First-principles data

| crystal | symmetry | system | theory | remark | result | measured |
|---|---|---|---|---|---|---|
| tetragonal RuFe₂AlC | P4/mmm, No. 123 | - | HSE | doubtful: it includes the strain energy of another functional's geometry | formation enthalpy -0.03 eV/atom | - |
| tetragonal Rb₂AgF₅ | P4/mmm, No. 123 | [100] axis strained uniaxially by -0.5% | r²SCAN | - | atomic volume 19.4 Å3/atom | - |
| orthorhombic TiCuAg₃Al | Amm2, No. 38 | - | MACE-MPA-0 (machine-learned potential) | - | formation enthalpy -0.01 eV/atom | - |
| rhombohedral CaPS₃ | R3̄, No. 148 | - | HSE06+D3(BJ) | - | calculated electronic band gap 3.82 eV | - |
| SrCa2As2 | P-3m1 | - | SevenNet-0 (machine-learned potential) | - | atomic volume 30.9 Å3/atom | - |
| tetragonal Cr₅Te₄ | I4/m, No. 87 | - | r²SCAN | doubtful | total magnetic moment per atom 0.23 μB/atom | - |
| C10H20N6NiO8S2 | P-1 | at 1 GPa | HSE06+D3(BJ) | doubtful: the cell isn't fully relaxed | atomic volume 8.6 Å3/atom | C10H20N6NiO8S2 (P-1) at ambient pressure: volume 9.36 Å³/atom (293 K, diffraction) |
| monoclinic Cu₂Ni₃Sn₂ | C2/m, No. 12 | (001) in-plane biaxial strain of +1.5% | r²SCAN | - | electronic density of states near the Fermi level (within about 0.2 eV) 0.573 states/eV per atom; E(ε) − E(0) 3.305 meV per atom; average of the two in-plane principal stresses (tension taken as positive) 2.267 GPa | - |